At the r²SCAN level, AlHf4Si [No. 97] shows a volume of 19.4 Å³ per atom.
According to r2SCAN+rVV10, CoY3O6 [No. 148] has a density of 5.44 g/cm³, an energy above competing phases of 70 meV/atom and a cohesive energy of 6.72 eV/atom.
At the r2SCAN+rVV10 level, the (0 2 1) Ir2SnO6 surface [No. 12] shows a surface energy of 1.86 J/m².
According to r²SCAN, the (111) surface of Ni3V2O8 [Cmce] has a surface energy of 1.15 J/m².
According to the study of a defect in HSE06 (with r2SCAN+rVV10's lattice and size correction), vanadium at the tellurium position in Bi2O5Te [No. 39] has a defect's donor level by HSE06, below the conduction-band bottom of 0.76 eV, a defect's acceptor level by HSE06, above the valence-band top of 3.08 eV and a defect's deepest level by HSE06, from the nearer band edge of 0.76 eV.
At the r²SCAN level, the (02-21) surface of Li2Cu3Ga [R-3m] shows a surface energy of 1.25 J/m².
According to G0W0 from r2SCAN (with r2SCAN's spin-orbit coupling added), BiScO3 [C2/c] has a theoretical least direct gap by G0W0 with spin-orbit coupling of 4.12 eV and a theoretical excess of the least direct gap over the band gap by G0W0 with spin-orbit coupling of 0.16 eV.
At the HSE level, wurtzite LiI shows a theoretical band gap of 5.48 eV. In the lab, LiI (P63mc) shows an optical gap of 6.12 eV (film, exciton spectrum).